Task: estimate the MACE-MPA-0 (machine-learned potential) result for YAlO3 [R32] (remark: without LO-TO splitting).
Answer: highest phonon wavenumber at q = 0 (without LO–TO splitting) 676 cm-1

Q: What does HSE give for SrIn₂As₂ [P6₃/mmc] (ε_[11-20] = -2.4%, uniaxial)?
A: The calculated minimum direct band gap is 0.375 eV.

Task: estimate the GGA-PBEsol result for ZnCo₆P₄ [P-6m2].
Answer: formation energy from the elements -0.63 eV per atom

Task: estimate the GGA-PBEsol result for MgCl2 [P42/mnm] (+2% biaxial strain in the (001) plane).
Answer: hole effective mass (harmonic mean over directions) 1.657 m0

Q: What does GGA-PBEsol give for In₃GaP₂As₂ [P-4m2]?
A: The formation energy from the elements is -0.22 eV per atom.

Q: What does DFT-LDA give for Sn₂Zn₂Se₃Te [P4/mmm]?
A: The density of states within about 0.2 eV of the Fermi energy is 0.219 states/eV per atom.

Q: What does SevenNet-l3i5 (machine-learned potential) give for Mg₂MnZnO₄ [P4mm] (remark: not the ground state)?
A: The volume is 10.2 Å³/atom.

Q: What does RPBE give for Co5Ni3SiGe3 [P3m1] (at 12 GPa)?
A: The density of states within about 0.4 eV of the Fermi energy is 0.780 states/eV per atom, the spin polarization ratio near the Fermi energy is -5.11 % and the largest local spin magnetic moment μ_spin is 0.270 μB.

Q: What does GGA-PBEsol give for As [Pm-3m]?
A: The Fermi velocity averaged over the Fermi surface is 16.40 10⁵ m/s.

Task: estimate the r²SCAN result for bcc Ba.
Answer: C44 9.28 GPa, VRH Poisson's ratio 0.206, vL (polycrystal) 2.170 km s⁻¹, transverse sound velocity vt of the polycrystalline aggregate 1.321 km s⁻¹ and Debye temperature from elastic constants 108.2 K
In experiments on it, the C44 is 9.5 GPa (300 K, inelastic neutron scattering), the Poisson's ratio is 0.28 (A2, 298 K), the longitudinal speed of sound is 2080 m/s, or 2.08 km/s (295 K), the transverse speed of sound is 1160 m/s (295 K) and the Debye temperature is 115 K.

Task: estimate the SCAN result for ZrTiGe2 [Pmma] (-2% biaxial strain in the (001) plane).
Answer: density of states within about 0.4 eV of the Fermi energy 0.421 states/eV per atom

Q: What does GGA-PBE give for CoCu₃ [Pmmm]?
A: The formation energy from the elements is 0.13 eV per atom.

Task: estimate the SevenNet-l3i5+D3(BJ) (machine-learned potential) result for monoclinic HfO2 [P21/c].
Answer: incompressibility 185 GPa
In the lab, it shows a bulk modulus of 195 GPa (X-ray diffraction under pressure).

Q: What does GGA-PBEsol give for Ti2AlCu [P4mm] (remark: without LO-TO splitting)?
A: The highest phonon wavenumber at q = 0 (without LO–TO splitting) is 295 cm-1.

Q: What does GGA-PBEsol give for Sr₂HfNbO₆ [P4/mmm]?
A: The volume is 13.4 Å³/atom.

Task: estimate the SevenNet-l3i5 (machine-learned potential) result for CuNi₃Ag₂Sn₂ [Pmm2].
Answer: minimum optical phonon frequency ω_min at the Γ point (imaginary modes negative) 71.71 cm-1